Q: What does PET-MAD-S 1.6 (machine-learned potential) give for In$_{2}$Ga$_{2}$NAs$_{3}$ (Pm, no. 6)?
A: The volume is 22.0 Å^3/atom.

Task: estimate the PBE+U result for Na$_{2}$MnP$_{2}$O$_{8}$ (P4bm, no. 100).
Answer: volume 13.2 Å^3/atom

Q: What does PBEsol give for magnesium titanium oxide (Mg$_{2}$Ti$_{3}$O$_{8}$) (P6$_{3}$mc, no. 186)?
A: The volume is 10.9 Å^3/atom.

Task: estimate the PBEsol result for K3LiO2 (Pn-3m) (at 12 GPa).
Answer: volume 15.2 Å^3/atom

Task: estimate the PBE result for TaSbV2O10 (Pm).
Answer: volume 13.3 Å^3/atom

Q: What does PBE give for ZnIn2HfO6 (P-6m2)?
A: The volume is 13.2 Å^3/atom.

Task: estimate the r2SCAN result for Na$_{2}$GeO$_{3}$ (sodium germanate) (Cmc2$_{1}$, no. 36) (external pressure of 10 GPa).
Answer: volume 12.1 Å^3/atom
As measured, Na2GeO3 (Cmc21) at ambient pressure has a volume of 13.78 Å³/atom (diffraction).

Q: What does PBE give for calcium palladium oxide (Ca$_{4}$PdO$_{6}$) (R-3c, no. 167) (biaxial ε$_{∥}$ = -2.4%, (0001) plane)?
A: The volume is 12.6 Å^3/atom.

Q: What does MACE-MPA-0 (machine-learned potential) give for strontium titanium tin oxide (Sr$_{3}$Ti$_{2}$SnO$_{9}$) (P4/mmm, no. 123) (under uniaxial strain of -2.4% in the [100] direction)?
A: The volume is 12.6 Å^3/atom.

Q: What does GFN1-xTB (tight binding) give for cobalt nickel silicide (Co$_{3}$NiSi$_{8}$) (C2/m, no. 12) (biaxial ε$_{∥}$ = +2.4%, (100) plane)?
A: The volume is 14.3 Å^3/atom.

Task: estimate the PBE+D3(BJ) result for Bi$_{3}$Te$_{2}$O (P-3m1, no. 164).
Answer: volume 27.7 Å^3/atom

Task: estimate the PBE result for calcite-type vanadium borate (biaxial ε$_{∥}$ = +0.5%, (0001) plane).
Answer: volume 9.2 Å^3/atom
Experimentally, unstrained VBO3 (R-3c) has a volume of 8.64 Å³/atom (diffraction).

Task: estimate the PBE+SOC result for lanthanum silver oxide (LaAgO$_{2}$) (R-3m, no. 166) (external pressure of 5 GPa).
Answer: volume 18.8 Å^3/atom

Task: estimate the r2SCAN result for TaGa$_{3}$ intermetallic (I4/mmm, no. 139) (external pressure of 3 GPa).
Answer: volume 15.3 Å^3/atom
When TaGa3 (I4/mmm) at ambient pressure is measured, the volume is 16.05 Å³/atom (diffraction).

Q: What does PBE give for In2BAs3 (P3m1)?
A: The volume is 24.3 Å^3/atom.

Q: What does rigid-ion Morse (force field) give for ZrSiO4 (P21212)?
A: The volume is 10.5 Å^3/atom.
Measurements on ZrSiO4 (I41/amd) find a volume of 10.99 Å³/atom (diffraction).